HfSe2Cl12 (Fdd2): calculated and measured properties

Volume
- calculated, r²SCAN+rVV10: 26.23 Å³/atom
- measured: 27.13 Å³/atom (diffraction)